Simulation summary

RuTeZr in F-43m, No. 216, uniaxial [111] strain of +1.6% | r2SCAN meta-GGA | cell volume per atom 20.9 Å³ per atom
I2Pb2Te in R-3m, No. 166 | HSE06 hybrid DFT | calculated minimum vertical band gap 2.011 eV
F6SbTl in C2/m, No. 12 | HSE06+BSE | binding energy of the first direct exciton 2.540 eV | energy of the lowest optically active exciton 3.503 eV | RI at 589 nm (incl. excitons) 1.618
Ti4O5 in I4/m | HSE06 hybrid DFT (remark: doubtful) | lowest ω_opt(Γ) (< 0 if imaginary) -213.7 cm-1
SrCaLa2Pt8 in C2/m | HSE06 hybrid DFT | calculated band gap E_g 0.00 eV
MnMo2Ti3 in R-3m, No. 166 | SevenNet-l3i5 (machine-learned potential) | modulus of rigidity (Hill average) 30.20 GPa | polycrystalline Young's modulus (Hill) 84.85 GPa | elastic stiffness coefficient c11 191.7 GPa | elastic stiffness coefficient c12 113.9 GPa | elastic stiffness coefficient c13 137.4 GPa | elastic stiffness coefficient c33 177.5 GPa
La3N2Se in C2/m, No. 12 | HSE06 hybrid DFT | calculated band gap E_g 0.00 eV
Co2RhAl3 in Cmmm | r²SCAN+rVV10 | cell volume per atom 11.9 Å³ per atom
cristobalite-type BPO4 in I-4, at 8 GPa | MS2 | cell volume per atom 9.4 Å³ per atom; vs experiment: BPO4 (I-4) at ambient pressure: volume = 10.38 Å³/atom (diffraction)
NiSn2 in Fm-3m | HSE06 hybrid DFT | modulus of rigidity (Hill average) 36.49 GPa | polycrystalline Young's modulus (Hill) 97.01 GPa | elastic stiffness coefficient c11 158.6 GPa | elastic stiffness coefficient c12 62.66 GPa | elastic stiffness coefficient c44 30.37 GPa | Voigt-Reuss-Hill Poisson ratio ν_VRH 0.329
CdNi4Pd2Zn5 in I4/mmm, No. 139 | SevenNet-0 (machine-learned potential) | incompressibility 135 GPa
N3RuTiW in P-6, No. 174 | MACE-MPA-0 (machine-learned potential) | cell volume per atom 9.6 Å³ per atom
NaMgSb in F-43m | PET-OMat-S (machine-learned potential) | lowest ω_opt(Γ) (< 0 if imaginary) 169.4 cm-1
Ge2STe in Cm, +0.5% biaxial strain in the (100) plane | PBEsol on HSE06 bands + SOC | one-third of the trace of the electron mobility tensor at 300 K 383.3 cm2/V·s | average electron mobility in the strained plane at 300 K 330.6 cm2/V·s | 300 K electron mobility, perpendicular to the plane of strain 488.6 cm2/V·s | direction-averaged hole drift mobility at 300 K 1206 cm2/V·s | 300 K average hole mobility in the plane of the applied strain 1004 cm2/V·s | p-type carrier mobility at 300 K, perpendicular to the plane of applied strain 1612 cm2/V·s
Cu5NiPt2 in I4/mmm, No. 139, +1% biaxial strain parallel to (100) | r2SCAN meta-GGA (remark: without LO-TO splitting) | maximum zone-center phonon frequency (no LO-TO splitting) 254 cm-1
SrCu2SiS4 in I-42m | DFT (PBEsol) | static ε_r 11.0